Computed values

Hf (Cmcm, no. 63) by GGA-PBE -> mean atomic volume 22 Å^3/atom; vs measured: Hf (P63/mmc): volume = 22.38 Å³/atom (diffraction)
GaAl5As6 (P3m1), In substituting for Al (site 4 of 5), 1 in 15 by r2SCAN+D3(BJ) (remark: doubtful: it includes the strain energy of another functional's geometry) -> substitutional energy 0.5 eV
rock-salt LaSe (Fm-3m), (001) surface, 18.3 Å film by GGA-PBE -> average nearest-neighbour interatomic distance 2.996 Å, film thickness measured between the outermost atomic centers 15.62 Å, closest atom–atom distance 2.905 Å
GaBN2 (R3m), (11-20) surface, 5.8 Å film by HSE06@PBE -> calculated VBM–CBM gap 3.3 eV
SnTiSe4, In-for-Sn substitution in a sheet, with 25% indium by GGA-PBE -> WF 5.7 eV
Bi2SSeTe (R3m, no. 160) by PBE+D3(BJ) -> formation energy per atom -0.3 eV per atom
MoPI (P63mc, no. 186), nanosheet, 3 layers thick by rev-vdW-DF2 -> cleaving energy 1.0 J/m^2
ordered Hf0.5Ti0.5O2 (Pc, no. 7) by DFT-LDA -> lattice constant a 4.894 Å, lattice constant b 4.909 Å, unit cell dimension c 5.259 Å, density 7.686 g cm⁻³, average nearest-neighbour interatomic distance 1.898 Å, angle between the a and c axes of the conventional cell 96.77 degrees; vs measured: Hf0.5Ti0.5O2 (Pbcn): density = 7.21 g/cm³